DFT results

## wurtzite InAs, +1.6% biaxial strain parallel to (10-10)
TPSS results
calculated band gap Eg: 0.00 eV
observed: InAs (wurtzite, P63mc): band gap = 0.48 eV (nanostructure, 10 K, polarized photocurrent spectroscopy)